Formula	Symmetry	System	lab value	Functional	Remark	Cell volume per atom [Å³ per atom]
WMoO6	P4cc	+1% biaxial strain in the (001) plane	-	SevenNet-0 (machine-learned potential)	doubtful	14.6
lanthanum sesquioxide	#191	-1% equibiaxial strain in (0001)	unstrained La2O3 (Ia-3): volume = 18.62 Å³/atom (diffraction)	DFT-PBE	-	23.0
Mo1 Rh3 Zr2	#166	-	-	DFT-PBE	-	17.0
Cu1 S2 Zn1	#156	+3% equibiaxial strain in (0001)	-	DFT (r2SCAN)	-	19.2
Al5 Co3 Ru2	#187	-	-	PET-OMat-S (machine-learned potential)	-	13.9
SiGa	P63mc	-	-	DFT-PBEsol	-	20.8
Br1 P1 Si1	#46	+3% [001] uniaxial strain	-	DFT (LDA)	doubtful: it relaxed to a cell whose proportions differ from the given one's by over 8%	24.6
Ni3TlO4	I4/m	-	-	PBE+U	-	13.3
rock-salt niobium(III) nitride	-	-	volume = 10.52 Å³/atom (diffraction)	DFT-PBEsol	-	10.4
rock-salt nickelous oxide	-	+1.2% equibiaxial strain in (001)	unstrained NiO (Fm-3m): volume = 9.11 Å³/atom (diffraction)	MACE-MPA-0 (machine-learned potential)	not the ground state	9.7
In1 O6 Sr2 V1	#123	-	-	PET-OMAD-S (machine-learned potential)	-	12.7
Hf1 O6 Pb2 Ti1	#107	-	-	MACE-MPA-0+D3(BJ) (machine-learned potential)	-	13.4